First-principles data

According to r2SCAN meta-GGA, Tl2Ba2O5 (Pnma) (remark: without LO-TO splitting) has a highest Γ-point phonon frequency of 597 cm^-1.
According to r2SCAN meta-GGA, Li<sub>2</sub>Ca(O<sub>2</sub>)<sub>2</sub> (No. 58) (remark: without LO-TO splitting) has a highest Γ-point phonon frequency of 908 cm^-1.
According to r2SCAN meta-GGA, ScTa<sub>3</sub>N<sub>6</sub> (No. 148) (remark: without LO-TO splitting) has a highest Γ-point phonon frequency of 814 cm^-1.
Experimentally, Cs2NaScCl6 (Fm-3m) has a highest zone-centre phonon of 294 cm⁻¹ (Raman spectroscopy). According to r2SCAN+rVV10, elpasolite cesium sodium scandium chloride (remark: without LO-TO splitting) has a highest Γ-point phonon frequency of 304 cm^-1.
According to r2SCAN meta-GGA, Li<sub>2</sub>CuSb (No. 216) (remark: without LO-TO splitting) has a highest Γ-point phonon frequency of 360 cm^-1.
At the r2SCAN+rVV10 level, Tl<sub>2</sub>SnS<sub>3</sub> (No. 12) (remark: without LO-TO splitting) shows a highest Γ-point phonon frequency of 371 cm^-1.
At the r2SCAN meta-GGA level, LiBeAs (No. 129) (remark: without LO-TO splitting) shows a highest Γ-point phonon frequency of 570 cm^-1.
According to r2SCAN+rVV10, HfNF (R-3m) (remark: without LO-TO splitting) has a highest Γ-point phonon frequency of 628 cm^-1.
At the r2SCAN+rVV10 level, RbScTe<sub>4</sub> (No. 125) (remark: without LO-TO splitting) shows a highest Γ-point phonon frequency of 216 cm^-1.
At the r2SCAN meta-GGA level, TlAgSe (No. 62) (remark: without LO-TO splitting) shows a highest Γ-point phonon frequency of 155 cm^-1.
At the r2SCAN meta-GGA level, CsVWO6 (Cm) (remark: without LO-TO splitting) shows a highest Γ-point phonon frequency of 990 cm^-1.
At the r2SCAN meta-GGA level, LiRhSe<sub>2</sub> (No. 164) (remark: without LO-TO splitting) shows a highest Γ-point phonon frequency of 274 cm^-1.
According to r2SCAN+rVV10, Sn<sub>3</sub>SeI<sub>2</sub>Br<sub>2</sub> (No. 164) (remark: without LO-TO splitting) has a highest Γ-point phonon frequency of 163 cm^-1.
At the r2SCAN meta-GGA level, BaB2O4 (R-3c) (remark: without LO-TO splitting) shows a highest Γ-point phonon frequency of 1531 cm^-1.
At the r2SCAN meta-GGA level, KNaPdTe<sub>2</sub> (No. 36) (remark: without LO-TO splitting) shows a highest Γ-point phonon frequency of 196 cm^-1.
At the r2SCAN+rVV10 level, AlVO<sub>4</sub> (aluminum vanadate) (No. 12) (remark: without LO-TO splitting) shows a highest Γ-point phonon frequency of 985 cm^-1.
Experimentally, SrF2 (Fm-3m) has a highest zone-centre phonon of 383 cm⁻¹ (fluorite, 300 K). At the r2SCAN meta-GGA level, strontiofluorite (strontium fluoride) (remark: without LO-TO splitting) shows a highest Γ-point phonon frequency of 288 cm^-1.
According to r2SCAN meta-GGA, Cs<sub>3</sub>InF<sub>6</sub> (No. 225) (remark: without LO-TO splitting) has a highest Γ-point phonon frequency of 509 cm^-1.
According to r2SCAN+rVV10, K<sub>2</sub>Be<sub>2</sub>TeS<sub>4</sub> (No. 66) (remark: without LO-TO splitting) has a highest Γ-point phonon frequency of 598 cm^-1.
When ZnTe (zinc blende, F-43m) is measured, the highest zone-centre phonon is 177 cm⁻¹ (single crystal, 300 K, off-resonance Raman). At the r2SCAN meta-GGA level, wurtzite zinc telluride (remark: without LO-TO splitting) shows a highest Γ-point phonon frequency of 177 cm^-1.
At the r2SCAN meta-GGA level, Ho2Ge2O7 (P41212) (remark: without LO-TO splitting) shows a highest Γ-point phonon frequency of 892 cm^-1.
According to r2SCAN+rVV10, K<sub>2</sub>TiO<sub>2</sub>F<sub>2</sub> (No. 42) (remark: without LO-TO splitting) has a highest Γ-point phonon frequency of 571 cm^-1.
According to r2SCAN+rVV10, HgPO2F2 (P-1) (remark: without LO-TO splitting) has a highest Γ-point phonon frequency of 1245 cm^-1.
At the DFT (PBEsol) level, ferruccite (NaBF4) (Cmcm) (remark: without LO-TO splitting) shows a highest Γ-point phonon frequency of 1084 cm^-1.
At the HSE06 hybrid DFT level, Lu2(BO3)F3 (R32) (remark: without LO-TO splitting) shows a highest Γ-point phonon frequency of 1244 cm^-1.
At the r2SCAN meta-GGA level, RbCaIrH6 (P63mc) (remark: without LO-TO splitting) shows a highest Γ-point phonon frequency of 2078 cm^-1.
Measurements on SiO2 (P42/mnm) find a highest zone-centre phonon of 966.2 cm⁻¹ (Raman). At the r2SCAN meta-GGA level, stishovite (SiO2) (P42/mnm) (remark: without LO-TO splitting) shows a highest Γ-point phonon frequency of 957 cm^-1.
At the r2SCAN meta-GGA level, ScBO3 (C2/c) (remark: without LO-TO splitting) shows a highest Γ-point phonon frequency of 1247 cm^-1.
According to r2SCAN meta-GGA, Li<sub>2</sub>CaGeO<sub>4</sub> (lithium calcium germanate) (No. 121) (remark: without LO-TO splitting) has a highest Γ-point phonon frequency of 723 cm^-1.
At the r2SCAN meta-GGA level, Rb<sub>2</sub>Li<sub>2</sub>ZrTe<sub>4</sub> (No. 132) (remark: without LO-TO splitting) shows a highest Γ-point phonon frequency of 362 cm^-1.
According to r2SCAN meta-GGA, NaVO3 (R-3) (remark: without LO-TO splitting) has a highest Γ-point phonon frequency of 850 cm^-1.
At the r2SCAN+rVV10 level, RbB2F7 (Cm) (remark: without LO-TO splitting) shows a highest Γ-point phonon frequency of 1260 cm^-1.